## SnNb5Ge2 (I4/mcm)
r2SCAN results
average volume per atom: 17.7 A^3/atom

## Pd3MnTi8 (P4/mmm)
r2SCAN results
average volume per atom: 15.8 A^3/atom

## V3Ni4P4 (Pm)
r2SCAN results
average volume per atom: 12.4 A^3/atom

## MnLaF7 (P2_1/c)
r2SCAN+U results
average volume per atom: 14.7 A^3/atom

## cascandite (CaScSi3O9H)
r2SCAN results
average volume per atom: 11.5 A^3/atom

## MoNb2Ti (Fm-3m)
r2SCAN results
average volume per atom: 17.1 A^3/atom

## Pt2Ta (Cmcm)
r2SCAN results
average volume per atom: 16.1 A^3/atom
observed: volume 15.90 Å³/atom (diffraction)

## NiCoLa2Ge4 (Amm2)
r2SCAN results
average volume per atom: 19.4 A^3/atom

## NaUIBr4 (C2/m)
r2SCAN+U results
average volume per atom: 42.6 A^3/atom

## Mo2ZnO4 (Fd-3m)
r2SCAN+U results
average volume per atom: 12.0 A^3/atom

## SnZnLi2F6 (R3)
r2SCAN results
average volume per atom: 11.5 A^3/atom

## Zn3Fe4Mo6O24 (P-1)
r2SCAN+U results
average volume per atom: 13.9 A^3/atom